Task: estimate the r2SCAN+D4 result for KZnF3 fluoroperovskite (remark: doubtful).
Answer: directionally averaged hole effective mass (harmonic mean) 1.222 m₀

Q: What does DFT-PBEsol give for Hf2NiCu (Amm2)?
A: The calculated band gap Eg is 0.00 eV.

Q: What does DFT (LDA) give for In3GaSe4 (I-42m, tetragonal) (ε_biax = +1% in the (001) plane)?
A: The lattice parameter along the a axis is 7.882 Å, the length of lattice vector c is 6.409 Å, the crystallographic density Dx is 6.089 g/cm^3, the average nearest-neighbor distance is 2.640 Å, the shortest In nearest-neighbour distance is 2.588 Å and the distance from indium to the furthest atom in its first coordination sphere is 3.391 Å.

Q: What does PBE0@PBE give for CsRbGa6 (Cm, monoclinic) (sheared by +3.6% between the [010] and [100] axes) (remark: doubtful: the k-points may have missed a band edge, or a crossing of bands)?
A: The calculated band gap Eg is 1.09 eV.

Task: estimate the DFT-PBE result for Sc7AlN8 (P2/m, monoclinic) (remark: doubtful: the gap is so narrow that the bands may be crossed or inverted).
Answer: calculated Eg^dir 0.113 eV

Q: What does DFT-HSE06 give for tetragonal PbTiO3 (P4mm, tetragonal) (+1.6% strain applied along the [001] axis)?
A: The calculated Eg^dir is 3.874 eV.

Task: estimate the SevenNet-l3i5 (machine-learned potential) result for Nb4BPTe2 (P-3m1, trigonal) (remark: without LO-TO splitting).
Answer: top zone-centre optical mode 490 cm-1

Task: estimate the PET-MAD-S 1.6+D3(BJ) (machine-learned potential) result for MgZn4S3Se2 (R3m, rhombohedral).
Answer: wavenumber of the lowest-lying optical phonon at the Brillouin zone centre (negative if imaginary) 38.20 cm-1

Task: estimate the PET-MAD-S 1.6 (machine-learned potential) result for SrIn2SbP (P63mc, hexagonal).
Answer: cell volume per atom 30.2 Å3/atom

Q: What does DFT-PBE give for ZrTiGeSi3 (C2, monoclinic)?
A: The crystallographic density Dx is 5.136 g/cm^3, the average nearest-neighbor distance is 2.632 Å, the lattice parameter along the a axis is 5.018 Å, the length of lattice vector b is 8.597 Å, the length of lattice vector c is 5.095 Å and the conventional-cell β is 119.5 degrees.

Task: estimate the DFT (LDA) result for Ge3Si5 (Amm2, orthorhombic) (-2.4% axial strain along [010] at fixed cross-section).
Answer: wavenumber of the lowest-lying optical phonon at the Brillouin zone centre (negative if imaginary) 70.16 cm-1

Q: What does PBE+D3(BJ) give for AlPS4 (P-42c, tetragonal) (ε_biax = +1.6% in the (001) plane)?
A: The wavenumber of the lowest-lying optical phonon at the Brillouin zone centre (negative if imaginary) is 71.32 cm-1, the average high-frequency dielectric constant is 4.690, the long-wavelength refractive index n∞ averaged over polarisation directions is 2.166 and the ne − no is -0.028.

Task: estimate the DFT-PBEsol result for In2GaAs3 (I-4m2).
Answer: incompressibility 59 GPa

Task: estimate the DFT-r2SCAN result for HfGeZrTiO8 (I-4, tetragonal) (+2.4% biaxial (001) strain at constant perpendicular cell length).
Answer: calculated band gap Eg 3.47 eV

Task: estimate the DFT-PBE result for IrAgCdSn (P21, monoclinic) (ε_biax = -0.8% in the (100) plane).
Answer: lattice parameter along the a axis 5.245 Å, length of lattice vector b 5.335 Å, length of lattice vector c 5.498 Å, crystallographic density Dx 11.56 g/cm^3, average nearest-neighbor distance 2.713 Å and shortest Ag nearest-neighbour distance 2.697 Å

Q: What does WC give for gamma TiAl (at the lattice parameters of TiGa)?
A: The wavenumber of the lowest-lying optical phonon at the Brillouin zone centre (negative if imaginary) is 290.7 cm-1.

Q: What does PET-OMat-S (machine-learned potential) give for CeAg2Ga2 (I4/mmm, tetragonal)?
A: The elastic modulus C44 is 37.68 GPa.

Task: estimate the DFT-PBEsol result for wurtzite InP (under 1.5 GPa).
Answer: calculated Eg^dir 0.764 eV
When InP (P63mc) is measured, the band gap is 1.42 eV (nanostructure, 300 K, photoluminescence).

Q: What does PBE+U give for Cs2RbFeF5 (P4/mbm, tetragonal)?
A: The net spin moment is 0.44 μB per atom.

Task: estimate the DFT (LDA) result for Mo2SSe3 (P3m1, trigonal) (+3.6% axial strain along [0001] at fixed cross-section).
Answer: calculated band gap Eg 0.60 eV

Q: What does DFT-PBE give for Y12Co6Pb (Im-3, cubic)?
A: The lattice parameter along the a axis is 9.710 Å.

Task: estimate the PBE+D3(BJ) result for PtSSe (C2).
Answer: crystallographic density Dx 9.070 g/cm^3, average nearest-neighbor distance 2.436 Å, lattice parameter along the a axis 9.599 Å, length of lattice vector b 7.342 Å, length of lattice vector c 7.965 Å and conventional-cell β 127.0 degrees

Q: What does MACE-MPA-0 (machine-learned potential) give for In2AlP2As (Imm2)?
A: The cell volume per atom is 25.4 Å3/atom.

Q: What does DFT-PBE give for SnGeGaSb3Te8 (Pm)?
A: The DOS within ~0.4 eV of EF is 0.389 states/eV per atom.